Calculated properties

formula	symmetry	system	observed	theory	remark	result
L10 NiZn	-	neutral Zn-on-Ni antisite, 32-atom cell, Ni-rich	-	GGA-PBE	-	formation energy 1.12 eV
AlCu(10-11)	R-3m	9.6 Å film	-	r²SCAN	doubtful	density of states within about 0.2 eV of the Fermi level 0.284 states/eV per atom
Ca2FeO3Cl	P4/nmm	two-dimensional structure, 2 layers	-	PBE+D3(BJ)	-	net magnetic moment 0.60 μB/atom
ZrPtGe(110)	F-43m	10.8 Å film	-	GGA-PBEsol	-	ionization energy 4.05 eV
wurtzite SiC(11-20)	-	10.8 Å film, hydrogen-capped	-	HSEsol	-	ionization energy 5.70 eV
TaNb5N6	Pmm2	neutral N monovacancy (site 1 of 4), 24-atom cell	-	GGA-PBEsol	-	mean outward shift of the defect site's first shell of neighbours 0.014 Å; largest shift of a host atom 0.030 Å
Au4CoCuSn2	I4mm	-	-	GGA-PBE	-	density of states within about 0.4 eV of the Fermi level 0.616 states/eV per atom; spin polarisation near the Fermi level -45.18 %; largest spin moment on one atom 1.257 μB
ordered Zn0.5Hg0.5Te	R3m	-	-	r2SCAN+rVV10	-	theoretical band gap 0.40 eV
clinopyroxene MgGeO3(001)	-	10.2 Å film	-	GGA-PBEsol	-	ionization energy 6.35 eV
PbSnS2(010)	Amm2	6.1 Å film	-	rVV10	-	ionization energy 5.00 eV
In4Ga2P3Sb3	Pmm2	-	-	MACE-MPA-0 (machine-learned potential)	-	formation energy -0.17 eV/atom
zinc blende InP(110)	F-43m	4.2 Å film	electron affinity = 4.38 eV (single crystal, (110) face, photoelectric threshold minus gap)	GGA-PBE	-	electron affinity 3.58 eV
ScTaO4	Pc	F substituting for O (site 4 of 4), 12.5% F	-	LDA	-	theoretical widest gap near the Fermi level 2.906 eV; theoretical gap between filled and empty levels 0.000 eV
Ag3Sn	-	(100) thin film, about 7 Å thick, with Ni for the outermost Ag	-	LDA	-	theoretical band gap 0.00 eV
antiferrodistortive SrTiO3(100)	-	11.0 Å film	SrTiO3 (cubic perovskite, Pm-3m): ionisation energy = 7.5 eV ((001) face, photoelectron spectroscopy)	GGA-PBE	-	ionization energy 6.24 eV
ordered Hf0.5Zr0.5O2(001)	P21	15.9 Å film	-	GGA-PBE	-	theoretical band gap 2.70 eV
ordered W0.25Mo0.75S2	Pmm2	As-on-S substitution (site 4 of 4), 1 in 16	-	r2SCAN+D3(BJ)	-	substitution energy 2.05 eV
Hf2RuNi	P4/mmm	-	-	RPBE	-	density of states within about 0.2 eV of the Fermi level 0.725 states/eV per atom
Cd2AlCr3S8	R-3m	-	-	WC	doubtful: it includes the strain energy of another functional's geometry	formation energy -0.84 eV/atom
K2PdBr4	P4/mmm	-	-	rSCAN	doubtful	hole mass (harmonic mean over directions) 3.307 m_e
Zn3SSeTe(11-20)	P3m1	4.1 Å film	-	GGA-PBE	-	ionization energy 5.78 eV
ordered InTe0.5Se0.5	R3m	-	-	PBE+D3(BJ)	-	lowest optical phonon at the zone centre (negative if imaginary) 35.70 cm⁻¹
Ba2Sb	I4/mmm	-	-	GGA-PBE	-	formation energy -0.86 eV/atom
PaSO	F-43m	As-on-S substitution, 1 in 8	-	r2SCAN+SOC	-	density of states within about 0.4 eV of the Fermi level 1.125 states/eV per atom